{"formula": "AuNi3N", "sg": "Pm-3m, No. 221", "xc": "PBEsol", "calculated band gap [eV]": 0.0}
{"formula": "TcB3O8", "sg": "P2_1, No. 4", "xc": "HSE06", "calculated band gap [eV]": 3.9}
{"formula": "SiC53", "sg": "F-43m, No. 216", "xc": "HSE06", "calculated band gap [eV]": 5.0}
{"formula": "Be12MgC5N2", "sg": "R-3m, No. 166", "xc": "r2SCAN+rVV10", "calculated band gap [eV]": 1.9}
{"formula": "Rh2AgO4", "sg": "R-3m, No. 166", "xc": "r2SCAN+rVV10", "calculated band gap [eV]": 0.0}
{"formula": "Ba4Hf4O13", "sg": "Immm, No. 71", "xc": "DD-RSH-CAM with spin-orbit coupling", "calculated band gap [eV]": 6.1}
{"formula": "SnB2O4", "sg": "Ama2, No. 40", "xc": "HSE06", "calculated band gap [eV]": 4.6}
{"formula": "Si6Se", "sg": "I-4m2", "xc": "HSE06", "calculated band gap [eV]": 0.8}
{"formula": "Mg23GeN16", "sg": "P1, No. 1", "xc": "r2SCANh", "calculated band gap [eV]": 1.2}
{"formula": "Ga2ZnDy2O7", "sg": "Pnnm, No. 58", "xc": "HSE06", "remark": "4f levels left out", "calculated band gap [eV]": 4.2}
{"formula": "Rh6LaPbNaB7N7Te12", "sg": "P3, No. 143", "xc": "r2SCAN+rVV10", "calculated band gap [eV]": 0.0}
{"formula": "LiGeBO4", "sg": "I-4, No. 82", "xc": "HSE06", "calculated band gap [eV]": 6.8}
{"formula": "SnSc2Th2SiC", "sg": "C2/m, No. 12", "xc": "r2SCAN", "calculated band gap [eV]": 0.0}
{"formula": "NaBa8Sr6GdO32", "sg": "P1, No. 1", "xc": "r2SCAN", "calculated band gap [eV]": 3.3}
{"formula": "Ta2LuC3", "sg": "C2/m, No. 12", "xc": "r2SCAN", "calculated band gap [eV]": 0.0}
{"formula": "Cs2K2Ge2Ta2Si2O15", "sg": "C2, No. 5", "xc": "r2SCAN", "calculated band gap [eV]": 4.3}
{"formula": "ferroelectric potassium dihydrogen phosphate", "xc": "HSE06", "calculated band gap [eV]": 7.4, "experiment": "KH2PO4 (tetragonal paraelectric, I-42d): band gap 7.6 eV"}
{"formula": "HgLi2SiC2", "sg": "I-42d, No. 122", "xc": "DD-r2SCANH with spin-orbit coupling", "calculated band gap [eV]": 2.0}
{"formula": "PdNiW", "sg": "Pmmn, No. 59", "xc": "r2SCAN", "calculated band gap [eV]": 0.0}
{"formula": "Y3K3Sb4", "sg": "I-43d, No. 220", "xc": "HSE06", "calculated band gap [eV]": 1.4}
{"formula": "W3SeS5", "sg": "Cmc2_1, No. 36", "xc": "HSE06 with spin-orbit coupling", "calculated band gap [eV]": 1.4}
{"formula": "Re3Mo2O2N8H5", "sg": "Cm, No. 8", "xc": "HSE06", "calculated band gap [eV]": 0.9}
{"formula": "K2Sb4O11", "sg": "C2/m, No. 12", "xc": "HSE06", "calculated band gap [eV]": 3.9}
{"formula": "ZnPt8OsNi6", "sg": "I4/mmm, No. 139", "xc": "r2SCAN", "calculated band gap [eV]": 0.0}